Si$_{7}$C$_{4}$Ge$_{3}$ in R3m, at a pressure of 6 GPa | GFN1-xTB (tight binding) | atomic volume: 15.2 Å³ per atom
CaYCo4O7 in C2 | PBE+U | atomic volume: 12.9 Å³ per atom
PbSnPBi in R3m | revPBE | atomic volume: 36.3 Å³ per atom
ZrNb3C4 in R-3m, -3% biaxial strain in the (0001) plane | DFT (PBE) | atomic volume: 11.2 Å³ per atom
Cd2SSe in P3m1 | PBE+D3(BJ) | atomic volume: 26.7 Å³ per atom
TaSi$_{5}$C$_{3}$Ge$_{3}$ in Pm | PET-OMat-S (machine-learned potential) | atomic volume: 14.9 Å³ per atom
4H-GeC in P63mc | DFT (PBEsol) | atomic volume: 11.9 Å³ per atom
TiZrO$_{4}$ in I$\bar{4}$m2 | PET-OMat-S (machine-learned potential) | atomic volume: 13.1 Å³ per atom
PtRhAl4 in P4/mmm, +4.5% uniaxial strain along [100] | DFT (PBEsol) | atomic volume: 17.5 Å³ per atom
B1 titanium carbide | PET-OMat-S (machine-learned potential) | atomic volume: 10.2 Å³ per atom [experiment: volume 10.13 Å³/atom (diffraction)]
B2 TiRu, at a pressure of 6 GPa | r2SCAN meta-GGA | atomic volume: 14.1 Å³ per atom [experiment: TiRu (Pm-3m) at ambient pressure: volume 14.47 Å³/atom (diffraction)]
MnMgC$_{2}$O$_{6}$ in R$\bar{3}$ | PET-OMat-S (machine-learned potential) | atomic volume: 10.2 Å³ per atom
GaAlN$_{2}$ in P3m1, (0001)-plane biaxial strain: +2.4% | DFT (PBEsol) | atomic volume: 11.3 Å³ per atom
monoclinic hafnium oxide, -1.5% [100] uniaxial strain | DFT (PBE) | atomic volume: 11.7 Å³ per atom [experiment: unstrained HfO2 (P21/c): volume 11.53 Å³/atom (diffraction)]
PtHg$_{4}$ in Im$\bar{3}$m | DFT (PBEsol) | atomic volume: 24.1 Å³ per atom [experiment: volume 23.67 Å³/atom (diffraction)]
In$_{2}$GaSb$_{3}$ in Imm2 | SevenNet-0 (machine-learned potential) | atomic volume: 34.3 Å³ per atom
CaMg$_{2}$Bi$_{2}$ in P$\bar{3}$m1, (0001)-plane biaxial strain: +0.5% | DFT (PBEsol) | atomic volume: 29.7 Å³ per atom [experiment: unstrained CaMg2Bi2 (P-3m1): volume 29.76 Å³/atom (diffraction)]
MnFeGe in P6$_{3}$/mmc, (0001)-plane biaxial strain: -0.5% | DFT (PBEsol) | atomic volume: 11.6 Å³ per atom
CaF2-type chromium dioxide | DFT (PBE) | atomic volume: 8.7 Å³ per atom [experiment: CrO2 (P42/mnm): volume 9.50 Å³/atom (diffraction)]
K$_{2}$Ti$_{6}$V$_{2}$O$_{17}$ in C2/m | PBE+U | atomic volume: 13.5 Å³ per atom
TiHf$_{2}$C$_{2}$N in P3m1 | revPBE | atomic volume: 11.7 Å³ per atom
HfZr$_{2}$TiO$_{8}$ in C222, +0.8% [001] uniaxial strain | PET-OMat-S (machine-learned potential) | atomic volume: 13.8 Å³ per atom
B2 cobalt aluminide | EAM (force field) | atomic volume: 10.9 Å³ per atom
ZnIr in Pm$\bar{3}$m | DFT-LDA | atomic volume: 13.0 Å³ per atom